Computed values

- rubidium trisulfide (Cmc2<sub>1</sub>): HSE computed minimum vertical gap between the valence and conduction bands 2.46 eV, computed band-gap energy (incl. SOC) 2.39 eV
- Ga2GeS (I-42d): HSE computed minimum vertical gap between the valence and conduction bands 1.65 eV
- Mg<sub>2</sub>BN<sub>2</sub>Cl (C2/c): HSE computed minimum vertical gap between the valence and conduction bands 5.26 eV
- Sr3Ta6Si4O26 (P-62m): HSE computed minimum vertical gap between the valence and conduction bands 4.70 eV, computed band-gap energy (incl. SOC) 4.67 eV, crystallographic density D<sub>x</sub> 5.87 g/cc, E<sub>compound</sub> − E<sub>competing</sub> phases 4 meV/atom
- GdK<sub>3</sub>Br<sub>3</sub>Cl<sub>3</sub> (P2<sub>1</sub>): HSE computed minimum vertical gap between the valence and conduction bands 5.86 eV, computed band-gap energy (incl. SOC) 5.61 eV
- Cs<sub>5</sub>P<sub>2</sub>I<sub>2</sub> (Cmce): r2SCAN+rVV10 computed minimum vertical gap between the valence and conduction bands 0.33 eV
- SnZn<sub>2</sub>SiAs<sub>4</sub> (I-4): HSE computed minimum vertical gap between the valence and conduction bands 1.35 eV, computed band-gap energy (incl. SOC) 1.23 eV, crystallographic density D<sub>x</sub> 5.09 g/cc, E<sub>compound</sub> − E<sub>competing</sub> phases 7 meV/atom
- CaGeO3 perovskite (Pnma): HSE computed minimum vertical gap between the valence and conduction bands 3.98 eV, crystallographic density D<sub>x</sub> 5.17 g/cc, E<sub>compound</sub> − E<sub>competing</sub> phases 95 meV/atom; vs observed: density = 5.17 g/cm³ (perovskite)
- cubic spinel cadmium indate: r2SCAN+rVV10 computed minimum vertical gap between the valence and conduction bands 1.62 eV
- Al6Ge5 (R-3c): r2SCANh computed minimum vertical gap between the valence and conduction bands 1.30 eV, computed band-gap energy (incl. SOC) 0.96 eV, crystallographic density D<sub>x</sub> 3.97 g/cc
- WRa<sub>2</sub>O<sub>5</sub> (P1): HSE computed minimum vertical gap between the valence and conduction bands 4.14 eV, computed band-gap energy (incl. SOC) 3.97 eV, crystallographic density D<sub>x</sub> 6.99 g/cc, E<sub>compound</sub> − E<sub>competing</sub> phases 83 meV/atom
- Zn<sub>3</sub>CdS<sub>4</sub> (I-42m): HSE computed minimum vertical gap between the valence and conduction bands 2.94 eV, computed band-gap energy (incl. SOC) 2.92 eV; vs observed: Cd0.25Zn0.75S (alloy, P63mc): band gap = 3.2 eV (film, optical absorption)
- Ti<sub>2</sub>CaRaO<sub>6</sub> (P4/mmm): HSE computed minimum vertical gap between the valence and conduction bands 3.48 eV, crystallographic density D<sub>x</sub> 6.22 g/cc, E<sub>compound</sub> − E<sub>competing</sub> phases 54 meV/atom
- SnGa<sub>4</sub>Sb<sub>2</sub>Te (I-4): HSE computed minimum vertical gap between the valence and conduction bands 0.70 eV
- RbC3O3 (C2/m): HSE computed minimum vertical gap between the valence and conduction bands 1.42 eV, computed band-gap energy (incl. SOC) 1.42 eV
- GaTaO3 (C2/m): HSE computed minimum vertical gap between the valence and conduction bands 3.21 eV, computed band-gap energy (incl. SOC) 3.05 eV, crystallographic density D<sub>x</sub> 5.61 g/cc, E<sub>compound</sub> − E<sub>competing</sub> phases 147 meV/atom
- BeLiBO<sub>3</sub> (P-1): r2SCAN+rVV10 computed minimum vertical gap between the valence and conduction bands 7.10 eV
- Ga<sub>2</sub>SiTe (P-4m2): HSE computed minimum vertical gap between the valence and conduction bands 1.71 eV, computed band-gap energy (incl. SOC) 0.68 eV
- Pb<sub>4</sub>SeS<sub>3</sub> (R-3m): HSE computed minimum vertical gap between the valence and conduction bands 0.79 eV
- Ba₂ThS₄ (#55): HSE computed minimum vertical gap between the valence and conduction bands 3.42 eV, computed band-gap energy (incl. SOC) 3.37 eV
- calcium zirconium borate (R-3): HSE computed minimum vertical gap between the valence and conduction bands 6.31 eV
- rucklidgeite (Bi<sub>2</sub>PbTe<sub>4</sub>): HSE computed minimum vertical gap between the valence and conduction bands 0.94 eV
- potassium uranate (I4/mmm): HSE computed minimum vertical gap between the valence and conduction bands 4.14 eV, computed band-gap energy (incl. SOC) 3.28 eV, crystallographic density D<sub>x</sub> 5.08 g/cc, E<sub>compound</sub> − E<sub>competing</sub> phases -61 meV/atom
- aluminum monoselenide (P6<sub>3</sub>/mmc): HSE06+D3 computed minimum vertical gap between the valence and conduction bands 3.05 eV, computed band-gap energy (incl. SOC) 1.60 eV, crystallographic density D<sub>x</sub> 3.69 g/cc, E<sub>compound</sub> − E<sub>competing</sub> phases 40 meV/atom